{"compound": "MnAl6Pb2", "space_group": "P-62m", "method": "r2SCAN meta-GGA", "bulk modulus [GPa]": 52}
{"compound": "PSnF7", "space_group": "P-1", "method": "r2SCAN+rVV10", "remark": "doubtful", "hole mass (harmonic mean over directions) [m_e]": 3.774}
{"compound": "Ni₈Ga", "space_group": "I4/mmm, tetragonal", "method": "DFT (PBEsol)", "density of states within about 0.2 eV of the Fermi level [states/eV per atom]": 1.390, "spin polarisation near the Fermi level [%]": -58.62, "shear modulus (Hill average) [GPa]": 95.10, "Young's modulus (Hill average) [GPa]": 249.4, "elastic constant C11 [GPa]": 377.5, "elastic constant C12 [GPa]": 102.3}
{"compound": "Ti2TaVGe2", "space_group": "Immm", "method": "r2SCAN meta-GGA", "bulk modulus [GPa]": 160}
{"compound": "Sr2ZrPbO6", "space_group": "P21/c", "method": "HSE06 hybrid DFT", "calculated band gap [eV]": 3.75}
{"compound": "Au₆GaBi", "space_group": "Pmm2, orthorhombic", "method": "MS0", "remark": "doubtful: it includes the strain energy of another functional's geometry", "formation energy [eV per atom]": -0.04}
{"compound": "HfZr2C2", "space_group": "P3m1", "method": "r2SCAN meta-GGA", "density of states within about 0.2 eV of the Fermi level [states/eV per atom]": 0.229}
{"compound": "Ca₂NdRuO₆", "space_group": "Fm-3m, cubic", "method": "DFT (PBEsol)", "remark": "doubtful", "density of states within about 0.2 eV of the Fermi level [states/eV per atom]": 0.717, "spin polarisation near the Fermi level [%]": 60.07, "largest spin moment on one atom [μB]": 2.190}
{"compound": "CsIrS2", "space_group": "P63/mmc", "method": "HSE06 hybrid DFT", "calculated smallest direct gap [eV]": 2.383, "hole mass (harmonic mean over directions) [m_e]": 0.797, "shear modulus (Hill average) [GPa]": 44.34, "Young's modulus (Hill average) [GPa]": 111.4, "elastic constant C11 [GPa]": 172.7, "elastic constant C12 [GPa]": 56.84}
{"compound": "ZrAgGe", "space_group": "P4/nmm", "method": "DFT (PBEsol)", "volume [Å³ per atom]": 17.9}
{"compound": "Pt₇Ni", "space_group": "Fm-3m, cubic", "method": "r2SCAN meta-GGA", "density of states within about 0.2 eV of the Fermi level [states/eV per atom]": 1.398, "spin polarisation near the Fermi level [%]": -32.42, "largest spin moment on one atom [μB]": 1.123}
{"compound": "ordered Ba₀.₂₅Sr₀.₇₅O₂", "space_group": "Fmmm, orthorhombic", "system": "-3% uniaxial deformation along [001], cell otherwise fixed", "method": "DFT (PBEsol)", "energy relative to the unstrained cell [meV/atom]": 10.61, "uniaxial stress, positive in tension [GPa]": -7.306}
{"compound": "Pt₇Pd", "space_group": "Fm-3m, cubic", "system": "pressure: 6 GPa", "method": "DFT (PBEsol)", "density of states within about 0.2 eV of the Fermi level [states/eV per atom]": 1.764}
{"compound": "Pb2Sc2O5", "space_group": "C2/m", "method": "DFT (PBEsol)", "calculated smallest direct gap [eV]": 2.403}
{"compound": "Ni3SbI3", "space_group": "Pm", "method": "optB88-vdW", "density of states within about 0.2 eV of the Fermi level [states/eV per atom]": 1.019}
{"compound": "ScIrCo₂", "space_group": "P4/mmm, tetragonal", "method": "DFT-LDA", "density of states within about 0.2 eV of the Fermi level [states/eV per atom]": 1.332, "mean Fermi velocity [10⁵ m/s]": 2.812}
{"compound": "PtZn₂Cu₄", "space_group": "R3m, rhombohedral", "method": "SOGGA", "density of states within about 0.2 eV of the Fermi level [states/eV per atom]": 0.349}
{"compound": "CdTiGa₂", "space_group": "P4/mmm, tetragonal", "method": "TM", "volume [Å³ per atom]": 16.4}
{"compound": "YAgCuGa", "space_group": "F-43m, cubic", "method": "HSE06 hybrid DFT", "density of states within about 0.2 eV of the Fermi level [states/eV per atom]": 0.229, "mean Fermi velocity [10⁵ m/s]": 9.384}
{"compound": "ilmenite-type magnesium metasilicate", "system": "(11-20) plane strained biaxially by -1.5%", "method": "PET-OMAD-S+D3(BJ) (machine-learned potential)", "energy relative to the unstrained cell [meV/atom]": 5.274, "mean in-plane stress, positive in tension [GPa]": -6.654}
{"compound": "CuCd2ScTe4", "space_group": "I-42m", "method": "PET-MAD-S 1.6 (machine-learned potential)", "lowest optical phonon at the zone centre (negative if imaginary) [cm⁻¹]": 39.66}
{"compound": "corundum-type In2O3", "space_group": "R-3c", "system": "-4.5% uniaxial strain along [1-100], other dimensions held", "lab value": "unstrained In2O3 (rhombohedral (corundum-type), from the matched diffraction card and hexagonal indexing, R-3c): optical gap 3.08 eV (powder, UV-visible absorption)", "method": "DSH", "calculated band gap [eV]": 3.86}
{"compound": "antiperovskite Ni₃GaC", "method": "SOGGA", "density of states within about 0.2 eV of the Fermi level [states/eV per atom]": 0.438, "shear modulus (Hill average) [GPa]": 76.93, "Young's modulus (Hill average) [GPa]": 207.6, "elastic constant C11 [GPa]": 415.1, "elastic constant C12 [GPa]": 136.2, "elastic constant C44 [GPa]": 50.50}
{"compound": "Hf₂PdP", "space_group": "Cmcm, orthorhombic", "method": "DFT (PBEsol)", "density of states within about 0.2 eV of the Fermi level [states/eV per atom]": 0.604}
{"compound": "Ta₂Cu₃", "space_group": "P4/nmm, tetragonal", "method": "SCAN", "reflectance at 589 nm [%]": 56.46, "refractive index at 589 nm": 2.127, "extinction coefficient at 589 nm": 3.124, "refractive index at 193 nm": 1.453, "extinction coefficient at 193 nm": 2.348}
{"compound": "WInOBr4", "space_group": "C2/m", "system": "-4.5% biaxial strain in the (100) plane", "method": "rev-vdW-DF2", "remark": "doubtful", "energy relative to the unstrained cell [meV/atom]": 56.38}
{"compound": "Cs₂CuAsCl₆", "space_group": "Fm-3m, cubic", "method": "HSE06 hybrid DFT", "calculated band gap [eV]": 1.65}
{"compound": "rocksalt sodium hydride", "method": "WC", "shear modulus (Hill average) [GPa]": 20.56, "Young's modulus (Hill average) [GPa]": 47.96, "elastic constant C11 [GPa]": 46.75, "elastic constant C12 [GPa]": 12.55, "elastic constant C44 [GPa]": 23.26}
{"compound": "ordered Si₀.₅Sn₀.₅", "space_group": "P-4m2, tetragonal", "method": "r2SCAN meta-GGA", "elastic constant C33 [GPa]": 105.7, "elastic constant C44 [GPa]": 47.50, "Poisson's ratio (Hill average)": 0.240, "Vickers hardness (empirical estimate) [GPa]": 5.976, "longitudinal speed of sound in a polycrystal [km/s]": 5.064, "transverse speed of sound in a polycrystal [km/s]": 2.960}
{"compound": "NaYCo4O8", "space_group": "F-43m", "method": "PET-OMat-S (machine-learned potential)", "volume [Å³ per atom]": 10.7}
{"compound": "trigonal LN", "system": "shear strain of +2.25% between the [0001] and [11-20] directions", "lab value": "unstrained LiNbO3 (R3c): refractive index 2.2 (at 1550 nm)", "method": "HSE06+BSE", "binding energy of the lowest direct exciton [eV]": 0.611, "refractive index at 589 nm with excitons": 2.357}
{"compound": "Pb₇SSe₅Te", "space_group": "R3m, rhombohedral", "method": "DFT (PBEsol)", "volume [Å³ per atom]": 28.7}